Computed values

3C-CSi by r²SCAN => cell volume per atom 10.3 Å³/atom [experiment: volume 10.35 Å³/atom (diffraction)]